DFT results

Within PBE+D3(BJ), vanadium(IV) sulfide [P-3m1] (at the lattice parameters of HfS2) is found to have a magnetic moment of 0.34 μB/atom.
Sc3AlIn2N6 [P31m] was studied in LDA, where its electron effective mass equals 0.24 m_e.
A freestanding sheet of ReSSe was studied in PBE, where its computed band gap equals 0.00 eV.
Within PBEsol, HfGe2Si3N8 [C2] (-3% (001) biaxial strain) is found to have an electron effective mass of 0.45 m_e.
Co [Fm-3m] was studied in SevenNet-l3i5 (machine-learned potential), where its shear modulus (Hill average) equals 63.02 GPa, its Young's modulus (Hill average) equals 156.1 GPa, its elastic constant C11 equals 131.9 GPa, its elastic constant C12 equals 83.32 GPa and its elastic constant C44 equals 116.8 GPa. Experimentally, it has a Young's modulus of 199.7 GPa (β (fcc), 298 K), a C11 of 225 GPa (298 K), a C12 of 160 GPa (298 K) and a C44 of 92 GPa (298 K). Experimentally, Co (ε, hcp, P63/mmc) has a shear modulus of 77.3 GPa.
Within HSE06@PBE, GeSi5N8 [Pm] (+1% uniaxial strain parallel to [010]) is found to have a computed band gap of 5.44 eV.
Within LDA, NbGe2Sb [R3m] is found to have a density of states within about 0.2 eV of the Fermi level of 0.607 states/eV per atom and a mean Fermi velocity of 3.420 10⁵ m/s.
A freestanding sheet of WNbS4 (strained +1.2% along both in-plane axes) was studied in LDA (VWN), where its density of states within about 0.2 eV of the Fermi level equals 0.437 states/eV per atom.
Within HSE06@PBE, cubic perovskite strontium zirconium trioxide is found to have a computed smallest direct gap of 5.587 eV.
Within r2SCAN, Sn4S5Se3 [Cm] (Cm order with 46% unlike pairs) (remark: doubtful: it includes the strain energy of another functional's geometry) is found to have an energy relative to the Cm order with 33% unlike pairs of -0.052 meV/atom.
BeCd2HgSe4 [Pm] was studied in PBEsol, where its electron effective mass equals 0.05 m_e.
Within HSE06@PBE, Al3GaSb2As2 [Fmm2] is found to have a computed band gap of 1.08 eV.
Ga3Al3N4P2 [Cm] (-3.6% biaxial strain in the (001) plane, other dimensions held) was studied in PBEsol, where its mean distance to the nearest neighbour equals 1.951 Å, its shortest distance from Al to its first shell of neighbours equals 1.851 Å and its longest distance from Al to its first shell of neighbours equals 1.940 Å.
Sn3MoSe8 [Pmm2] was studied in vdW-DF-cx (remark: doubtful: it includes the strain energy of another functional's geometry), where its formation energy equals -0.21 eV/atom.
CuPt2Co5 [P3m1] was studied in PBEsol, where its magnetic moment equals 1.11 μB/atom.
Within PBE, LaBiAl2O6 [I-42m] (at 1.5 GPa) is found to have a lattice constant a of 5.357 Å, a lattice constant c of 7.667 Å, a density of 7.514 g/cm³, a mean distance to the nearest neighbour of 2.032 Å and a mean distance from the Bi site to its 4 nearest neighbours of 2.470 Å.
GaAlO3 [R3] was studied in PBEsol, where its electron effective mass equals 0.33 m_e.
Within PBE+U, Fe4NiMgO8 [R3m] is found to have a magnetic moment of 0.86 μB/atom. Measurements on Fe4NiMgO8 (alloy, Fd-3m) find a saturation moment per atom of 0.2132 μB (nanostructure, 5 K, SQUID saturation magnetization).
Hf2Ag [Cmcm] was studied in PBE, where its formation energy equals 0.07 eV/atom.
Within PBE, CuFeSeTe [Pmm2] (remark: doubtful: it includes the strain energy of another functional's geometry) is found to have a formation energy of -0.08 eV/atom.
SrAg2Hg [Cmcm] (+2.4% uniaxial strain along [001]) was studied in PBE (remark: doubtful), where its energy relative to the unstrained cell equals 1.268 meV/atom.
Within r2SCAN, cadmium metasilicate [C2/m] is found to have an electron effective mass of 0.31 m_e.
AlB5N6 [Cm] was studied in PET-MAD-S 1.6 (machine-learned potential), where its volume equals 6.6 Å³/atom.
Cd2Hg2Se3Te [Pm] (+6.75% shear strain between [100] and [001]) was studied in Stillinger-Weber (force field), where its energy relative to the unstrained cell equals 8.491 meV/atom and its shear stress equals 1.375 GPa.